DFT results

mixed-valence perovskite CsAuCl₃; r2SCAN+rVV10; static dielectric constant ε0: 13.5
AgCdTeI (Cc); r2SCAN+rVV10; volumetric mass density: 5.66 g/cc; E_coh per atom: 2.46 eV/atom
KIn(OH)₄ (C2); r2SCAN; magnetization M: 0.00 μB per atom
KZn(CO₃)F (P6̄); r2SCAN; volumetric mass density: 3.36 g/cc; energy relative to competing phases: -34 meV atom⁻¹; E_coh per atom: 4.77 eV/atom
RbTl₂BSe₃ (P2₁); r2SCAN+rVV10; magnetization M: 0.00 μB per atom
strontium metavanadate (SrV₂O₆) (C2/m); r2SCAN+rVV10; average volume per atom: 14.6 Å³/atom [lab value: SrV2O6 (Pnma): volume 12.49 Å³/atom (diffraction)]
LiSbSe₂ (C2/c); r2SCAN; volumetric mass density: 4.89 g/cc; energy relative to competing phases: -1 meV atom⁻¹; E_coh per atom: 3.01 eV/atom
K₂BaSbH (P4/mmm); HSE06; average volume per atom: 31.5 Å³/atom
Nb₄Te₂O₁₃(TeO₃) (P2₁); r2SCAN+D4; magnetization M: 0.00 μB per atom
strontium hydride iodide (SrHI) (P4/nmm); HSE06; calculated minimum direct band gap: 4.46 eV
half-Heusler LiCdAs; GW (G0W0 from r2SCAN); calculated bandgap: 0.68 eV
K₂ZnGeS₄ (I4̄); r2SCAN; magnetization M: 0.00 μB per atom
Li₂Mg₂In (P4/mbm); r2SCAN; magnetization M: 0.00 μB per atom
Sr₃NiGe₅ (P6̄2m); PBEsol; volumetric mass density: 5.42 g/cc; Fermi-level density of states: 0.43 per eV per atom
Co₃Cu₂Be₂Ga₂ (I4/mmm); r2SCAN; formation enthalpy: -0.15 eV/atom
zirconium tetrabromide (ZrBr₄) (Cmmm); r2SCAN+rVV10; magnetization M: 0.00 μB per atom
CaRhAsF (P4/nmm); r2SCAN; min. plasma freq. over all directions: 0.24 eV; largest principal plasma frequency: 3.94 eV; r.m.s. velocity on the Fermi surface: 3.87 10⁵ m/s; bulk resistivity times mean free path, ρ0λ: 20.5 10⁻¹⁶ Ω m²; best-axis ρλ product: 13.7 10⁻¹⁶ Ω m²; signed spin polarisation of the current (majority +, minority −): 0.0 %
SrMgSi₃ (I4mm); PBEsol; formation enthalpy: -0.15 eV/atom
ZrPtSi (F4̄3m), temperature: 300; Boltzmann equation in r2SCAN; orientationally averaged κ_lat at 300 K from r2SCAN: 15.2 W m-1 K-1
tetragonal LiYO2 (I41/amd); r2SCAN+rVV10; average volume per atom: 12.6 Å³/atom [lab value: LiYO2 (P21/c): volume 12.87 Å³/atom (diffraction)]
rubidium thiocyanate (RbSCN) (Ima2); r2SCAN, static, by perturbation theory; static Kurtz–Perry coefficient dKP: 1.51 pm/V; static SHG coefficient d for parallel polarizations in the optimal direction: 2.64 pm/V
Pa₅SnSb₃ (P6₃/mcm); r2SCAN+rVV10; volumetric mass density: 11.87 g/cc; E_coh per atom: 5.66 eV/atom; Fermi-level density of states: 1.45 per eV per atom
Tl2GeI4 (P21212); r2SCAN; magnetization M: 0.00 μB per atom
Th₄Ge₃ (R3̄m); r2SCAN; volumetric mass density: 9.02 g/cc; energy relative to competing phases: 132 meV atom⁻¹; E_coh per atom: 5.72 eV/atom; Fermi-level density of states: 0.39 per eV per atom